Calculated properties

tetragonal Cd2SSe in P4/mmm, No. 123, (110) slab, 8.3 Å film by r²SCAN+rVV10 => ionization energy 5.25 eV
monoclinic AlB4P5 in Cm, No. 8, Va_{B} (q = 0) (site 3 of 4), 30-atom cell, from the pure elements by GGA-PBE => defect formation energy 3.12 eV
titanium dioxide (anatase), F_{O}, 1 in 20 by PBEsol+U => calculated widest gap near the Fermi level 2.442 eV, calculated gap between filled and empty levels 0.000 eV; vs experiment: undoped TiO2 (I41/amd): optical gap 3.2 eV (the edge, not the first allowed direct transition, at room temperature, by optical absorption)
3R-MoS2 in R3m, sheet, 3 layers by LDA => calculated band gap 0.98 eV
monoclinic Be2MgZn2O5 (beryllium magnesium zinc oxide) in Cm, No. 8 by MACE-MPA-0+D3(BJ) (machine-learned potential) => shear modulus (Hill average) 62.31 GPa, Young's modulus (Hill average) 163.4 GPa, highest zone-centre vibration of the computed cell 821.5 cm⁻¹, energy of mixing from Be2Zn3O5 and Be2Mg3O5 in the Imm2 structure -3.894 meV/atom, Poisson's ratio (Hill average) 0.311, longitudinal speed of sound in a polycrystal 7.235 km/s
Sr2CuO3 in Immm, (001) surface, 6.3 Å film by GGA-PBE => mean distance to the nearest neighbour 2.162 Å, distance between the film's outermost nuclei 3.904 Å, shortest distance between two atoms 1.952 Å
monoclinic GeSi2N4 in P21/m, No. 11 by GGA-PBE => calculated widest gap near the Fermi level 3.754 eV, calculated gap between filled and empty levels 3.754 eV
zinc-blende ZnTe, (110) slab, 10.7 Å film by LDA+U => ionization energy 5.49 eV; vs experiment: ionisation energy 5.76 eV ((110) face)
hexagonal Ba-Sn compound BaSn5 in P6/mmm, No. 191 by PET-OMAD-S (machine-learned potential) => energy of formation -0.36 eV/atom
tetragonal lithium indium oxide, Mg_{Li}, 10% Mg by GGA-PBEsol => lattice constant a 4.380 Å, lattice constant c 9.166 Å, mean distance from the doped site to its 4 nearest neighbours 2.099 Å, change in volume per atom 0.769 %
trigonal SnSSe in P3m1, No. 156, sheet, 3 layers by HSE06@PBE (remark: doubtful) => ionization energy 6.36 eV
Li-Ru-Ga compound LiRuGa2, (110) film, about 11 Å thick, with Ge for the outermost Ga by RPBE => density of states within about 0.2 eV of the Fermi level 0.545 states/eV per atom
orthorhombic Si3Ge2Sn in Imm2, No. 44, (010) slab, 8.1 Å film, hydrogen-capped by MS2 => ionization energy 4.69 eV
rhombohedral Sr-Pt-Zn-Ga compound SrPtZnGa in R3m, No. 160, (11-20) slab, 10.9 Å film by GGA-PBEsol => density of states within about 0.2 eV of the Fermi level 0.543 states/eV per atom
wurtzite indium antimonide, (10-10) slab, 15.9 Å film by HSE => ionization energy 4.86 eV; vs experiment: InSb (F-43m): ionisation energy 4.8 eV (sum of gap and electron affinity)
triclinic Hg4ZnTe5 (mercury zinc telluride) in P1, No. 1 by GGA-PBEsol => lattice constant a 4.534 Å, lattice constant b 7.865 Å, lattice constant c 10.18 Å, density 7.540 g/cm³, mean distance to the nearest neighbour 2.745 Å, mean distance from Hg to its 4 nearest neighbours 2.816 Å